According to HSE03, S substituting for N (site 4 of 4) in ScAl5N6 in R3 (1 in 12) has a calculated largest energy gap near the Fermi level of 4.360 eV, a calculated energy of the lowest unoccupied state relative to the highest occupied state of 0.000 eV, a net spin magnetisation per cell of 1 μ_B and a largest local magnetic moment (spin contribution) of 0.210 μ_B.

According to mBJ, ZrO2 in Ccce (under +1.5% of biaxial strain in the (110) plane) has a calculated largest energy gap near the Fermi level of 4.927 eV and a calculated energy of the lowest unoccupied state relative to the highest occupied state of 4.927 eV. Measurements on ZrO2 (phase not stated) find a band gap of 5.8 eV (gate oxide).

At the HSE03 level, ordered Si0.5Ge0.5 in P-6m2, #187 shows a calculated largest energy gap near the Fermi level of 0.578 eV and a calculated energy of the lowest unoccupied state relative to the highest occupied state of 0.578 eV. As measured, Si0.5Ge0.5 (alloy, amorphous) has an optical gap of 1.45 eV (film, hydrogenated a-Si,Ge:H, about 50 at.% Ge, glow discharge, Tauc plot).

At the HSE03 level, Ba2BiTaO6 in R-3, #148 shows a calculated largest energy gap near the Fermi level of 3.400 eV and a calculated energy of the lowest unoccupied state relative to the highest occupied state of 3.400 eV. Experiment gives Ba2BiTaO6 (R-3) a band gap of 3.2 eV (film, 40 nm, optical absorption).

At the PBEsol level, neutral antisite phosphorus on the arsenic sublattice in ordered AlP0.5As0.5 in Cm, #8 (-3.6% equibiaxial strain in (11-20) ∥ cubic {110}, supercell size: 36 atoms) shows a calculated largest energy gap near the Fermi level of 0.696 eV and a calculated energy of the lowest unoccupied state relative to the highest occupied state of 0.696 eV.

According to PBEsol, a freestanding sheet of ScSbSTe2 has a calculated largest energy gap near the Fermi level of 1.031 eV and a calculated energy of the lowest unoccupied state relative to the highest occupied state of 1.031 eV.

At the rVV10 level, CrSiTe3 in R-3, #148 shows a calculated largest energy gap near the Fermi level of 0.507 eV and a calculated energy of the lowest unoccupied state relative to the highest occupied state of 0.507 eV. Measurements on it find a band gap of 0.4 eV (layered rhombohedral R-3, single crystal, 300 K, UV-visible absorption).

According to HSE03, a zinc dopant on an iron site in BaFe2S4 in P63, #173 (substituted fraction x = 1/8) has a calculated largest energy gap near the Fermi level of 0.512 eV, a calculated energy of the lowest unoccupied state relative to the highest occupied state of 0.000 eV, a net spin magnetisation per cell of 4 μ_B and a largest local magnetic moment (spin contribution) of 3.552 μ_B.

According to HSE06, a gallium dopant on a tin site in ordered Sn0.5Si0.5O2 in C2221, #20 (substituted fraction x = 1/4) has a calculated largest energy gap near the Fermi level of 4.261 eV, a calculated energy of the lowest unoccupied state relative to the highest occupied state of 0.334 eV, a net spin magnetisation per cell of 1 μ_B and a largest local magnetic moment (spin contribution) of 0.186 μ_B.

At the HSE06@PBE level, neutral antisite sulfur on the cadmium sublattice (site 1 of 2) in ordered Cd0.4Zn0.6S in Cm, #8 (30-atom host supercell) shows a calculated largest energy gap near the Fermi level of 1.835 eV and a calculated energy of the lowest unoccupied state relative to the highest occupied state of 1.835 eV.

At the PBE level, a hafnium dopant on a scandium site (site 3 of 3) in Sc2GaN3 in P-1, #2 (substituted fraction x = 1/8) shows a calculated largest energy gap near the Fermi level of 0.811 eV and a calculated energy of the lowest unoccupied state relative to the highest occupied state of 0.000 eV.

At the PBEsol level, an iron dopant on a zinc site (site 1 of 2) in ordered Mg0.5Zn0.5O in P3m1, #156 (substituted fraction x = 1/8) (remark: doubtful: the moment doesn't fit the electron count, so bands are partly filled on this k-mesh) shows a calculated largest energy gap near the Fermi level of 0.835 eV and a calculated energy of the lowest unoccupied state relative to the highest occupied state of 0.000 eV. In experiments on Mg0.5Zn0.5O (alloy), the band gap is 4.5 eV (film, metastable solid solution).

According to PBE, a neutral native selenium interstitial in ordered Hf0.5Zr0.5S1.5Se0.5 in P3m1, #156 (24-atom host supercell) has a calculated largest energy gap near the Fermi level of 0.495 eV and a calculated energy of the lowest unoccupied state relative to the highest occupied state of 0.495 eV.

According to HSE06, InGa5P6 in P1 has a calculated largest energy gap near the Fermi level of 1.908 eV and a calculated energy of the lowest unoccupied state relative to the highest occupied state of 1.908 eV.

According to HSE06, a neutral Ar interstitial in WO3 in Pm-3m (32-atom cell) has a calculated largest energy gap near the Fermi level of 1.448 eV and a calculated energy of the lowest unoccupied state relative to the highest occupied state of 1.448 eV. Experimentally, undoped WO3 (P21/c) has a band gap of 2.6 eV (bulk).

According to PBE+D3(BJ), ordered LiCl0.5Br0.5 in P4/mmm, #123 has a calculated largest energy gap near the Fermi level of 5.476 eV and a calculated energy of the lowest unoccupied state relative to the highest occupied state of 5.476 eV.

According to PBEsol+U, an antimony dopant on a manganese site in MnSe in R-3m, #166 (substituted fraction x = 1/14) has a calculated largest energy gap near the Fermi level of 1.498 eV and a calculated energy of the lowest unoccupied state relative to the highest occupied state of 0.000 eV. Experiment gives undoped MnSe (NaCl type, Fm-3m) a band gap of 2.5 eV.

At the HSE06@PBE level, MgCdZnO3 in P21, #4 shows a calculated largest energy gap near the Fermi level of 2.438 eV and a calculated energy of the lowest unoccupied state relative to the highest occupied state of 2.438 eV.

At the PBEsol level, Pb substituting for Ca in BaCaTi2O6 in Pmm2 (1 in 4) shows a calculated largest energy gap near the Fermi level of 2.045 eV and a calculated energy of the lowest unoccupied state relative to the highest occupied state of 2.045 eV.

According to PBE0@PBE, neutral antisite tin on the silicon sublattice (site 4 of 5) in SnSi5Ge6 in Cm, #8 (36-atom host supercell) has a calculated largest energy gap near the Fermi level of 1.469 eV and a calculated energy of the lowest unoccupied state relative to the highest occupied state of 1.469 eV.

According to r2SCAN0, neutral antisite selenium on the sulfur sublattice in CuAlSSe in Cm, #8 (biaxially strained by -2.25% in the (11-20) plane (ordered-cell indices), supercell of 36 atoms) has a calculated largest energy gap near the Fermi level of 1.764 eV and a calculated energy of the lowest unoccupied state relative to the highest occupied state of 1.764 eV.

According to HSE06, a neutral N vacancy (3-fold site) in Al2InN3 in Cmc21 (48-atom cell) has a calculated largest energy gap near the Fermi level of 2.998 eV and a calculated energy of the lowest unoccupied state relative to the highest occupied state of 0.000 eV.

According to LDA, Ga2BP3 in Cc, #9 has a calculated largest energy gap near the Fermi level of 0.959 eV and a calculated energy of the lowest unoccupied state relative to the highest occupied state of 0.959 eV.

According to mBJ, a neutral missing carbon atom (site 1 of 2) in SnC in P63mc, #186 (32-atom host supercell) has a calculated largest energy gap near the Fermi level of 0.203 eV and a calculated energy of the lowest unoccupied state relative to the highest occupied state of 0.000 eV.

According to r2SCAN+rVV10, SbAlSe3 in P3m1, #156 has a calculated largest energy gap near the Fermi level of 1.079 eV and a calculated energy of the lowest unoccupied state relative to the highest occupied state of 1.079 eV.

At the HSE06 level, a neutral Cu interstitial in rhombohedral Al4C3 in R-3m (28-atom cell) (remark: doubtful) shows a calculated largest energy gap near the Fermi level of 1.184 eV, a net spin magnetisation per cell of 0.000 μ_B and a largest local magnetic moment (spin contribution) of 0.000 μ_B. Measurements on undoped Al4C3 (R-3m) find a band gap of 2.0 eV (approximate value).

At the PBEsol level, a neutral O vacancy in wurtzite MgO in P63mc (48-atom cell) shows a calculated largest energy gap near the Fermi level of 1.952 eV and a calculated energy of the lowest unoccupied state relative to the highest occupied state of 1.952 eV. In experiments on undoped MgO (rock salt, Fm-3m), the band gap is 7.83 eV.

At the HSE06@PBE level, ordered In0.5Ga0.5AlO3 in Cm, #8 shows a calculated largest energy gap near the Fermi level of 4.252 eV and a calculated energy of the lowest unoccupied state relative to the highest occupied state of 4.252 eV.

According to HSE06, SiSe2 in Ibam, #72 has a calculated largest energy gap near the Fermi level of 2.415 eV and a calculated energy of the lowest unoccupied state relative to the highest occupied state of 2.415 eV. As measured, SiSe2 (phase not stated) has a band gap of 2.4 eV.

At the PBE+D3(BJ) level, MoSeTe in R3m, #160 shows a calculated largest energy gap near the Fermi level of 0.614 eV and a calculated energy of the lowest unoccupied state relative to the highest occupied state of 0.614 eV.

According to HSE06, In3GaTe2Se2 in P3m1 has a calculated largest energy gap near the Fermi level of 0.980 eV and a calculated energy of the lowest unoccupied state relative to the highest occupied state of 0.980 eV.

At the r2SCAN+rVV10 level, HfSe2 in P-3m1, #164 ((0001) biaxial strain, ε_∥ = -0.5%) shows a calculated largest energy gap near the Fermi level of 0.543 eV and a calculated energy of the lowest unoccupied state relative to the highest occupied state of 0.543 eV. As measured, unstrained HfSe2 (CdI2 type, P-3m1) has a band gap of 1.13 eV (indirect, optical absorption).